Calculated properties

With a hybrid's calculation of manganese's light (HSE06 ΔSCF on r²SCAN+U's structure, scaled to measurement), we obtain for double perovskite Sr₂MgTeO₆ [I4/m] (ion: Mn2+) a Mn²⁺ emission energy of 1.97 eV.

With r²SCAN, we obtain for BaLaY₄O₈ (barium lanthanum yttrium oxide) [Pmc2₁] a bulk modulus K of 125 GPa.

Calculations on MgCN₂ [R3̄m] with HSE06 yield a calculated minimum vertical gap between the valence and conduction bands of 5.96 eV.

Calculations on WFe₆Ga₂ intermetallic [P3̄1m] with r²SCAN yield a maximum local moment m_max of 2.52 μ_B, a spontaneous magnetization of 1.42 T, an unsigned degree of spin polarisation at E_F of 3 % and an energetic preference for ferromagnetism over the lowest-lying alternative ordering of 60 meV per magnetic atom.

With r²SCAN, we obtain for Ta₃W₄C₃ (tantalum tungsten carbide) [P4/nmm] a ρ of 16.68 g/cm3, a formation energy with respect to competing phases of 6 meV/atom, an atomisation energy per atom of 8.27 eV atom⁻¹ and a density of states at the Fermi energy of 0.32 per eV per atom.

With r²SCAN+rVV10, we obtain for the (210) surface of Sc5Se2S6 [P4332] (remark: perhaps lowered by a distortion) a surface energy of 0.61 J/m².

With r²SCAN, we obtain for Ca₂PbZrSi₂O₁₀ [P1̄] a ρ of 4.77 g/cm3, a formation energy with respect to competing phases of 10 meV/atom and an atomisation energy per atom of 6.07 eV atom⁻¹.

With the study of adsorption in HSE06+D4 (starting from r²SCAN's structures), we obtain for the (001) face of Ta₂Ru₃Hg₂ intermetallic [I4/mmm] an O adsorption energy (HSE06+D4) of 2.34 eV.

With r²SCAN, we obtain for Zr₂TeO₇ [P2₁/c] a ΔE_f of -2.57 eV atom⁻¹.

Calculations on Ca₉Sn₇Se₁₆ (calcium tin selenide) [Pm3̄n] with r²SCAN+rVV10 yield a magnetic moment per atom of 0.00 μB/atom.

With r²SCAN, we obtain for Na₂Li₂Sr₂CaSi₂N₆ [P1] a magnetic moment per atom of 0.00 μB/atom.

With r²SCAN, we obtain for Ti₅NbN₄ (titanium niobium nitride) [Pmmm] a modulus of rigidity of 114 GPa and an elastic modulus of 292 GPa.

Calculations on La₅Ge₃ (lanthanum germanide) [P6₃/mcm] with r²SCAN+rVV10 yield an atomic volume of 30.2 Å³/atom.

Calculations on Sr₃LaAl₂Ta₂O₁₂ [Pn3̄m] with r²SCAN (remark: the magnetic order is undecided) yield a magnetic moment per atom of 0.05 μB/atom.

Calculations on Ba₃Ni₂PdO₉ (barium nickel palladium oxide) [P6₃/mmc] with r²SCAN+U yield a ρ of 6.27 g/cm3.

Calculations on the (001) face of Ta₈CuAu₃ intermetallic [Pmmm] with r²SCAN yield a work function φ of 4.00 eV.

With HSE06, we obtain for LiLuMgN2 [P3m1] a calculated bandgap of 3.32 eV.

Calculations on In2SbAs [P212121] with the study of doping limits (r²SCAN+rVV10, against HSE06's band edges) yield an E_pin(p-type) − E_VBM of -0.40 eV and an n-type Fermi-level limit below E_C of -0.56 eV.

With r²SCAN+rVV10, we obtain for the (111) face of Y₂ZnSe₄ (yttrium zinc selenide) [Pnma] a surface energy of 0.72 J/m².

With r²SCAN, we obtain for the (120) surface of Cs2CuMnSe2S2 [Fdd2] a surface energy of 0.20 J/m².

Calculations on ordered Mg₀.₅Cd₀.₅As₂ (011) [F222] with r²SCAN yield a surface energy of 0.64 J/m².

Calculations on CuAl₂AsSe₂ [I4̄m2] with HSE06 with spin-orbit coupling where it matters, averaged at 300 K, over all directions yield an avg. m_h* at the HSE06 level of 0.84 m0.

Calculations on the (015) surface of CuMnS2 [Pnma] with r²SCAN yield a surface energy of 0.45 J/m².

With r²SCAN, we obtain for HfZnP₂ (hafnium zinc phosphide) [P3m1] a magnetic moment per atom of 0.00 μB/atom.

Calculations on U₂CN₂ [P3̄m1] with r²SCAN yield an atomic volume of 13.9 Å³/atom.

With r²SCAN, we obtain for the (101̄0) face of ScGa₃ intermetallic [P6₃/mmc] a work function φ of 3.65 eV.

Calculations on rynersonite (CaTa₂O₆) with derived from the study of a defect (r²SCAN, against HSE06's band edges), and from the study of self-trapping (r²SCAN, with the carrier's self-interaction removed) yield an energy cost of replacing a hole with a proton of -1.97 eV.

With r²SCAN, we obtain for ordered In₀.₅Ga₁.₅GeS (010) [Pc] a valence band maximum below the vacuum level of 5.17 eV.

With r²SCAN+rVV10, we obtain for a neutral selenium vacancy defect in Ca₃LaAsSe₃ [I4̄3m] (under selenium-rich conditions) a formation enthalpy of 4.99 eV.

With r²SCANh, we obtain for TaCoSi (tantalum cobalt silicide) [F4̄3m] a calculated bandgap of 1.95 eV.

Calculations on the (100) face of Hf₂In₄Sn intermetallic [P4/mbm] with PBEsol yield a surface energy of 1.19 J/m².

Calculations on LiHf₂O₄F (001) [Cmcm] with r²SCAN yield a valence band maximum below the vacuum level of 6.89 eV.